Simulation summary

With r²SCAN, we obtain for In4Ag3Ba (P4/mmm) (remark: metallic, and in good metals electrons carry most of the heat) a ratio of bulk to shear moduli (K/G) of 2.98, a speed of longitudinal sound waves of 3.18 km/s, a S-wave velocity VS of 1.53 km/s, an average sound velocity of 1.72 km/s, a Debye temperature of 173 K and a lower limit of lattice thermal conductivity of 0.40 W m-1 K-1.

With r²SCAN, we obtain for Al4Au3NiCa2 (P-4m2) (remark: metallic, and in good metals electrons carry most of the heat) a ratio of bulk to shear moduli (K/G) of 3.59, a speed of longitudinal sound waves of 4.13 km/s, a S-wave velocity VS of 1.86 km/s, an average sound velocity of 2.10 km/s, a Debye temperature of 233 K and a lower limit of lattice thermal conductivity of 0.61 W m-1 K-1.

With r²SCAN, we obtain for InTm (Pm-3m) (remark: metallic, and in good metals electrons carry most of the heat) a ratio of bulk to shear moduli (K/G) of 2.84, a speed of longitudinal sound waves of 3.17 km/s, a S-wave velocity VS of 1.55 km/s, an average sound velocity of 1.75 km/s, a Debye temperature of 177 K and a lower limit of lattice thermal conductivity of 0.41 W m-1 K-1.

With r2SCAN+rVV10, we obtain for Ba6AsP2N (P21/c) a ratio of bulk to shear moduli (K/G) of 3.06, a speed of longitudinal sound waves of 3.24 km/s, a S-wave velocity VS of 1.54 km/s, an average sound velocity of 1.74 km/s, a Debye temperature of 159 K and a lower limit of lattice thermal conductivity of 0.33 W m-1 K-1.

Calculations on Fe2La3Si4 (C2/m) with r²SCAN (remark: metallic, and in good metals electrons carry most of the heat) yield a ratio of bulk to shear moduli (K/G) of 1.69, a speed of longitudinal sound waves of 4.97 km/s, a S-wave velocity VS of 2.86 km/s, an average sound velocity of 3.18 km/s, a Debye temperature of 342 K and a lower limit of lattice thermal conductivity of 0.78 W m-1 K-1.

Calculations on C16H39NaO6Si3 (R3) with r2SCAN+rVV10 yield a ratio of bulk to shear moduli (K/G) of 1.81, a speed of longitudinal sound waves of 3.34 km/s, a S-wave velocity VS of 1.89 km/s, an average sound velocity of 2.10 km/s, a Debye temperature of 304 K and a lower limit of lattice thermal conductivity of 0.94 W m-1 K-1.

With r²SCAN, we obtain for Na2NHSO3 (Pccn) a ratio of bulk to shear moduli (K/G) of 1.62, a speed of longitudinal sound waves of 4.58 km/s, a S-wave velocity VS of 2.66 km/s, an average sound velocity of 2.95 km/s, a Debye temperature of 381 K and a lower limit of lattice thermal conductivity of 1.0 W m-1 K-1.

With r²SCAN, we obtain for GaAu6Ca2 (P-3m1) (remark: metallic, and in good metals electrons carry most of the heat) a ratio of bulk to shear moduli (K/G) of 8.19, a speed of longitudinal sound waves of 3.00 km/s, a S-wave velocity VS of 0.97 km/s, an average sound velocity of 1.11 km/s, a Debye temperature of 121 K and a lower limit of lattice thermal conductivity of 0.37 W m-1 K-1.

Calculations on Sc4SnBiN (Cmcm) with r²SCAN (remark: metallic, and in good metals electrons carry most of the heat) yield a ratio of bulk to shear moduli (K/G) of 1.89, a speed of longitudinal sound waves of 4.96 km/s, a S-wave velocity VS of 2.77 km/s, an average sound velocity of 3.08 km/s, a Debye temperature of 334 K and a lower limit of lattice thermal conductivity of 0.77 W m-1 K-1.

Calculations on Mg (R-3m) with r²SCAN (remark: metallic, and in good metals electrons carry most of the heat) yield a ratio of bulk to shear moduli (K/G) of 1.83, a speed of longitudinal sound waves of 6.18 km/s, a S-wave velocity VS of 3.48 km/s, an average sound velocity of 3.87 km/s, a Debye temperature of 407 K and a lower limit of lattice thermal conductivity of 0.91 W m-1 K-1. As measured, Mg (P63/mmc) has a longitudinal speed of sound of 5.77 km/s (drawn, annealed), a transverse speed of sound of 3050 m/s (298 K, annealed) and a mean speed of sound of 3.409 km/s (Debye average of CRC Handbook measured speeds). As measured, Mg (hcp, P63/mmc) has a Debye temperature of 330 K (298 K, calorimetric).

With r²SCAN, we obtain for SnBi3Ag3S8 (R-3m) a ratio of bulk to shear moduli (K/G) of 2.91, a speed of longitudinal sound waves of 3.70 km/s, a S-wave velocity VS of 1.80 km/s, an average sound velocity of 2.02 km/s, a Debye temperature of 211 K and a lower limit of lattice thermal conductivity of 0.50 W m-1 K-1.

With r²SCAN, we obtain for Ba2RhAgGa (P4/nmm) (remark: metallic, and in good metals electrons carry most of the heat) a ratio of bulk to shear moduli (K/G) of 1.82, a speed of longitudinal sound waves of 2.65 km/s, a S-wave velocity VS of 1.49 km/s, an average sound velocity of 1.66 km/s, a Debye temperature of 155 K and a lower limit of lattice thermal conductivity of 0.31 W m-1 K-1.

Calculations on Ga3RhBa2 (P6_3/mmc) with r²SCAN (remark: metallic, and in good metals electrons carry most of the heat) yield a ratio of bulk to shear moduli (K/G) of 1.79, a speed of longitudinal sound waves of 3.37 km/s, a S-wave velocity VS of 1.90 km/s, an average sound velocity of 2.12 km/s, a Debye temperature of 217 K and a lower limit of lattice thermal conductivity of 0.47 W m-1 K-1.

With r2SCAN+rVV10, we obtain for C5H6S4 (C2/c) a ratio of bulk to shear moduli (K/G) of 2.42, a speed of longitudinal sound waves of 3.17 km/s, a S-wave velocity VS of 1.64 km/s, an average sound velocity of 1.84 km/s, a Debye temperature of 233 K and a lower limit of lattice thermal conductivity of 0.65 W m-1 K-1.

With r²SCAN, we obtain for Ag4Ca2Sr3 (C2/m) (remark: metallic, and in good metals electrons carry most of the heat) a ratio of bulk to shear moduli (K/G) of 2.43, a speed of longitudinal sound waves of 2.99 km/s, a S-wave velocity VS of 1.54 km/s, an average sound velocity of 1.73 km/s, a Debye temperature of 162 K and a lower limit of lattice thermal conductivity of 0.33 W m-1 K-1.

Calculations on Ag3Cu4 (I4/mmm) with r²SCAN (remark: metallic, and in good metals electrons carry most of the heat) yield a ratio of bulk to shear moduli (K/G) of 3.84, a speed of longitudinal sound waves of 4.19 km/s, a S-wave velocity VS of 1.84 km/s, an average sound velocity of 2.08 km/s, a Debye temperature of 257 K and a lower limit of lattice thermal conductivity of 0.75 W m-1 K-1.